Simulation summary

compound; space group; method; average volume per atom [Å³/atom]; experimental value
Pb2Te3O8; Cmcm, No. 63; r²SCAN; 17; volume 16.76 Å³/atom (293 K, diffraction)
Nb3GeN; Cmcm, No. 63; r²SCAN; 14; -
Bi2GeO5; Cmc21, No. 36; r2SCAN+D4; 14; volume 14.46 Å³/atom (diffraction)
TiSn15S32; R-3m, No. 166; r2SCANh; 23; -